Simulation summary

Compound	Space group	System	Theory	Remark	Result	experiment
Th4CN3	R-3m	-	r²SCAN	-	shear modulus 89 GPa; Young's modulus 228 GPa	-
FeMnYO4	P2/m, monoclinic	-	r²SCAN	-	shear modulus 55 GPa; Young's modulus 147 GPa	-
omeiite (OsAs2)	-	-	HSE	-	calculated least direct gap 1.59 eV; calculated band gap with spin-orbit coupling 1.21 eV	optical gap 0.9 eV (at 300 K, by optical reflection, on a polycrystal)
Cu2CoTi(201)	Pmmn, orthorhombic	-	r²SCAN	-	work function 4.59 eV	-
SnCo4Mn	F-43m, cubic	-	r²SCAN	-	volume 13.2 Å³ per atom	-
Ir2YCs3Te6	C2/m, monoclinic	-	r²SCAN	-	energy of formation -0.85 eV per atom	-
Ni3Th3Sb4	I-43d, cubic	-	r2SCAN+rVV10	-	bulk modulus 116 GPa	-
Li5Si2	R-3m, rhombohedral	-	r2SCAN+rVV10	-	density 1.52 g/cm³; energy above competing phases -7 meV/atom; cohesive energy 2.82 eV/atom; states at Fermi level 0.14 per eV per atom	-
CrB-type YGe	Cmcm	-	r²SCAN	-	shear modulus 60 GPa; Young's modulus 145 GPa	-
B2 VRu	Pm-3m	-	r²SCAN	-	density 9.38 g/cm³; energy above competing phases 17 meV/atom; cohesive energy 5.80 eV/atom; states at Fermi level 0.97 per eV per atom	-
MnZnN2	P3m1, trigonal	-	r²SCAN	-	volume 9.9 Å³ per atom	-
RhCr2GaO6	Pna21, orthorhombic	-	HSE	-	net moment 0.00 μB per atom	-
Pt8Sr2As	Amm2, orthorhombic	-	r²SCAN	-	energy of formation -0.71 eV per atom	-
AlGaSe3	P-3m1, trigonal	-	r2SCAN+rVV10	-	calculated least direct gap 1.50 eV	-
CsCuThTe3	Cmcm	-	HSE	-	energy of formation -1.22 eV per atom	-
HfTe8Cl6	P-1, triclinic	S substitutional on Cl (S_Cl)	the study of a defect (r2SCAN+rVV10, along one configuration coordinate)	-	defect's Huang-Rhys factor 24.5; room-temperature width of the acceptor's emission band 0.32 eV	-
Zr3Au4Sn4	P-43m	(311) surface	r²SCAN	may be polar	surface energy 1.35 J/m²	-
FeNi19O20	P-1, triclinic	neutral Ni vacancy (V_Ni)	r2SCAN+U	-	change of the net moment by a vacancy 2 μB	-
Cu2Co3Si(001)	P21/m, monoclinic	-	r²SCAN	on (001), next to Cu	barrier to splitting gaseous H2O in r2SCAN 0.73 eV; barrier to splitting adsorbed H2O in r2SCAN 1.13 eV; transition-state energy for splitting H2O in r2SCAN 0.73 eV; energy of H2O's fragments side by side in r2SCAN -0.66 eV	-
Ta9S16	P63mc	-	r2SCAN+rVV10	-	exfoliation energy 27.5 meV/Å²; exfoliation energy without the dispersion term 6.4 meV/Å²	-
CdHgPt	P-62m, hexagonal	-	r²SCAN	-	bulk modulus 115 GPa	-
Th2C	P-3m1	(01-11) surface	r²SCAN	-	work function 3.14 eV	-
Nd7B8C8TeSeS3	Aea2, orthorhombic	-	r2SCAN+rVV10	-	volume 15.1 Å³ per atom	-
Ta3SnCu3O11	R-3c, rhombohedral	-	r2SCAN+U	-	net moment 0.00 μB per atom	-
Al2CoO4 spinel	-	-	HSE06, on the structure from r2SCAN+U+rVV10, of the electrons alone, at long wavelengths	-	refractive index 1.815; birefringence 0.000	refractive index 1.74 (298 K, blue light)
AuAc2(001)	Pnma, orthorhombic	-	r²SCAN	-	work function 2.65 eV	-
CuHoO2	P21/c, monoclinic	-	r2SCANh	4f moments left out	net moment 0.00 μB per atom	-
Ti2TaPtC2Bi(001)	P2/m, monoclinic	slab: large	RPBE	-	adsorption energy of H by RPBE -0.01 eV	-
Os6Ti7Li5	P4/mmm, tetragonal	-	r2SCAN+rVV10	-	energy of formation -0.46 eV per atom	-
Zn8Pt3Ta19	Cm, monoclinic	-	r²SCAN	-	density 15.32 g/cm³; energy above competing phases 105 meV/atom; cohesive energy 6.17 eV/atom; states at Fermi level 0.89 per eV per atom	-
TiBrCl	R3m	-	HSE06+D3	-	volume 23.6 Å³ per atom	-
Si2OCl6	C2/c, monoclinic	-	HSE	-	calculated least direct gap 7.25 eV	-